Calculated properties

MgZn$_{2}$Al$_{3}$ in Cmmm, orthorhombic | HSE06 (remark: without LO-TO splitting) | highest zone-center phonon frequency 302 cm⁻¹
Al$_{3}$Y in Pm-3m, cubic, fixed Mg$_{3}$Y cell | HSE06 (remark: without LO-TO splitting) | highest zone-center phonon frequency 174 cm⁻¹
In$_{3}$As$_{2}$Sb in P6$_{3}$mc, hexagonal | r2SCAN (remark: without LO-TO splitting) | highest zone-center phonon frequency 216 cm⁻¹
TaRu2 in Cmmm | HSE12 (remark: without LO-TO splitting) | highest zone-center phonon frequency 244 cm⁻¹
Na$_{4}$BaSb$_{2}$ in R-3m, rhombohedral, fixed Na$_{4}$BaAs$_{2}$ cell | PBEsol (remark: without LO-TO splitting) | highest zone-center phonon frequency 246 cm⁻¹
C$_{5}$N$_{4}$ in R3c, rhombohedral, P = 1 GPa | r2SCAN+D3(BJ) (remark: without LO-TO splitting) | highest zone-center phonon frequency 2371 cm⁻¹
MgY$_{3}$N in Pm-3m, cubic | PBEsol (remark: without LO-TO splitting) | highest zone-center phonon frequency 348 cm⁻¹
Mg$_{4}$GeS$_{5}$ in I4, tetragonal | PET-MAD-S 1.6 (machine-learned potential) (remark: without LO-TO splitting) | highest zone-center phonon frequency 294 cm⁻¹
CdHg$_{6}$Te$_{7}$ in R3m, rhombohedral | PBEsol (remark: without LO-TO splitting) | highest zone-center phonon frequency 149 cm⁻¹
SO$_{3}$ in P2$_{1}$/c, monoclinic, under +3% shear between [001] and [010] | HSE06+D3(BJ) (remark: without LO-TO splitting) | highest zone-center phonon frequency 1564 cm⁻¹
NaSnGaF$_{6}$ in P3, trigonal | rVV10 (remark: without LO-TO splitting) | highest zone-center phonon frequency 486 cm⁻¹
TaRhAl in Imma, orthorhombic, fixed TaCuAl cell | r2SCAN (remark: without LO-TO splitting) | highest zone-center phonon frequency 543 cm⁻¹
LiSrSb in P4/nmm, tetragonal | PET-MAD-S 1.6 (machine-learned potential) (remark: without LO-TO splitting) | highest zone-center phonon frequency 352 cm⁻¹
Ru$_{3}$Ga in Fm-3m, cubic, fixed Fe$_{3}$Ga cell | LDA (remark: without LO-TO splitting) | highest zone-center phonon frequency 341 cm⁻¹
ordered TiW$_{0.5}$Mo$_{0.5}$SSe$_{3}$ in Pmm2, orthorhombic, +2% (010) biaxial strain, out-of-plane dimension fixed | rVV10 (remark: without LO-TO splitting) | highest zone-center phonon frequency 356 cm⁻¹
Sr6S5Se in C2/m, +2.25% biaxial strain in the (001) plane | r2SCAN (remark: without LO-TO splitting) | highest zone-center phonon frequency 231 cm⁻¹
ordered Ga$_{0.6}$Al$_{0.4}$P$_{0.4}$Sb$_{0.6}$ in R3m, rhombohedral | r2SCAN (remark: without LO-TO splitting) | highest zone-center phonon frequency 424 cm⁻¹
rhombohedral Sb in R-3m, rhombohedral, +3% (10-10) biaxial strain, out-of-plane dimension fixed | HSE12s (remark: without LO-TO splitting) | highest zone-center phonon frequency 167 cm⁻¹ [measured: Sb (R-3m): highest zone-centre phonon 150 cm⁻¹ (at room temperature, by Raman spectroscopy, on crystalline antimony of 99.999% purity)]
ordered Cd$_{0.75}$Zn$_{0.25}$S$_{0.25}$Te$_{0.75}$ in R3m, rhombohedral | HSE06 (remark: without LO-TO splitting) | highest zone-center phonon frequency 269 cm⁻¹
Al4Sb3As in R-3m | LDA (remark: without LO-TO splitting) | highest zone-center phonon frequency 282 cm⁻¹
SrAg$_{2}$SiS$_{3}$Se in P1, triclinic | PBEsol (remark: without LO-TO splitting) | highest zone-center phonon frequency 505 cm⁻¹
NbAuLi in Cmme, orthorhombic, P = 12 GPa | PBEsol (remark: without LO-TO splitting) | highest zone-center phonon frequency 508 cm⁻¹
ordered Zr$_{0.25}$Ti$_{0.75}$Si in Cm, monoclinic, uniaxial [100] strain of +1% | MACE-MPA-0 (machine-learned potential) (remark: without LO-TO splitting) | highest zone-center phonon frequency 419 cm⁻¹
Ti$_{3}$W$_{5}$ in Cmmm, orthorhombic | PET-OMat-S (machine-learned potential) (remark: without LO-TO splitting) | highest zone-center phonon frequency 266 cm⁻¹